formula; space group; system; functional; calculated smallest direct gap [eV]; measured
Na5Cl4Br; R-3m; -; PBE0; 6.261; -
zinc-blende beryllium selenide; -; +1% uniaxial strain along [110]; HSE06@PBE; 5.360; unstrained BeSe (zincblende, F-43m): smallest direct gap = 5.5 eV (direct gap at zone centre)
β-tridymite SiO2; P63/mmc; -1% biaxial strain in the (11-20) plane; DFT-PBE; 5.341; unstrained SiO2 (P42/mnm): optical gap = 8.75 eV (single crystal, 290 K, optical absorption threshold)
hexagonal strontium titanate (SrTiO3); P63/mmc; -; hybrid DFT (HSE06); 3.343; SrTiO3 (Pm-3m): smallest direct gap = 3.74 eV (photoelectrolysis quantum efficiency)
WTeMoO9; P2/m; -; DFT-PBEsol; 1.057; -
tetragonal LaSi2TaO8; I-4m2; at 2.5 GPa; HSE03; 4.599; -
hexagonal boron nitride (BN); P-6m2; +3% biaxial strain in the (0001) plane; DFT (LDA); 4.048; BN (hexagonal (layered), P63/mmc): smallest direct gap = 6.42 eV (film, 300 K, photocurrent excitation spectroscopy)
Pb2HfTiO6; P4/mmm; at 3 GPa; optB86b-vdW; 1.650; -